* tetragonal ordered In0.5Al0.5P in P-4m2, +3% biaxial (001) strain at constant perpendicular cell length: r2SCAN meta-GGA calculated band gap 1.9 eV [experimental value: In0.5Al0.5P (zincblende random alloy, F-43m): smallest direct gap 2.6 eV (film, low-temperature optical absorption)]
* CoPdGe4 in R-3m, -3% biaxial strain in the (0001) plane, other dimensions held: HSE06 hybrid DFT calculated band gap 0.0 eV
* wurtzite InSb in P6_3mc, ε_biax = -3% in the (0001) plane: B3PW91 (remark: doubtful: the run may have ended in a false, metastable or unconverged electronic or spin state) calculated band gap 0.0 eV [experimental value: unstrained InSb (zinc blende, F-43m): band gap 0.17 eV (300 K, FTIR transmittance)]
* rhombohedral MgCdZn3S5 in R3m, ε_[1-100] = +1%, uniaxial: r2SCANh calculated band gap 2.9 eV
* rhombohedral Rb5CuSb2 in R-3m, constrained to the K5CuSb2 lattice: HSE06 hybrid DFT calculated band gap 1.7 eV
* tetragonal Zr2GeSnO8 in I-4: HSE06 hybrid DFT calculated band gap 5.4 eV
* hexagonal V4InGaC2 in P-6m2: HSE03 calculated band gap 0.0 eV
* tetragonal Pd2Si in I4/mmm: r2SCAN meta-GGA calculated band gap 0.0 eV [experimental value: Pd2Si (P-62m): band gap 0 eV (a metal, no gap)]
* monoclinic CaZnP in C2/m: evGW0@r2SCAN calculated band gap 1.4 eV
* B20 NiSi, ε_biax = -1% in the (001) plane: HSE06 hybrid DFT calculated band gap 0.0 eV [experimental value: unstrained NiSi (Pnma): band gap 0 eV (a metal, no gap)]
* tetragonal CuAl3As2Se2 in P-4m2: N12-SX calculated band gap 2.1 eV
* trigonal Sr3Ti2SnO9 in P-3m1: r2SCAN+D3(BJ)-ATM calculated band gap 3.0 eV